When C6H4ClNO2 in No. 2 (pressurized to 1.5 GPa) is calculated with r2SCAN+rVV10, the electron effective mass is 1.30 electron masses.
We ran PET-OMAD-S+D3(BJ) (machine-learned potential) on C28H16S2 in P21/c and found that its lowest optical phonon at the zone centre (negative if imaginary) is 23.95 cm⁻¹.
When La2S2Te in P-3m1 is calculated with r2SCANh, the computed smallest direct gap is 3.118 eV.
When Pb2Hg2SSe3 in No. 160 is calculated with PBE0, the computed smallest direct gap is 1.672 eV.
We ran DFT-LDA on ZrSnSe2Te2 in No. 164 (remark: doubtful: it includes the strain energy of another functional's geometry) and found that its formation energy is -0.67 eV per atom.
When Li2Ti7Nb6O30 in No. 143 is calculated with r2SCAN meta-GGA (remark: doubtful), the hole mass (harmonic mean over directions) is 3.696 m_e.
When Ta2WAl in No. 123 is calculated with SCAN, the formation energy is -0.14 eV per atom.
In the lab, Kr (P63/mmc) shows a = 4 Å (film, 26 K). In the lab, Kr (fcc, Fm-3m) shows a density of 2.826 g/cm³ (solid). We ran HSE06+D3 on Kr in P63/mmc and found that its lattice constant a is 4.285 Å, its lattice constant c is 6.994 Å, its density is 2.502 g/cm³, its mean distance to the nearest neighbour is 4.284 Å and its shortest distance from Kr to another atom is 4.284 Å.
We ran PET-MAD-S 1.6 (machine-learned potential) on In4CSeS in No. 74 and found that its lowest optical phonon at the zone centre (negative if imaginary) is -95.94 cm⁻¹.
We ran MACE-MPA-0 (machine-learned potential) on SrAg3Al2 in P6/mmm (+1.5% uniaxial strain along [0001]) and found that its energy relative to the unstrained cell is 1.035 meV/atom and its uniaxial stress, positive in tension is 1.036 GPa.
In experiments on WO3 (P21/c), the volume is 13.22 Å³/atom (diffraction). When WO3 in No. 167 is calculated with r2SCAN meta-GGA, the volume is 13.1 Å³ per atom.
When CuC6F5 in No. 63 is calculated with optPBE-vdW (remark: doubtful), the hole mass (harmonic mean over directions) is 1.373 m_e.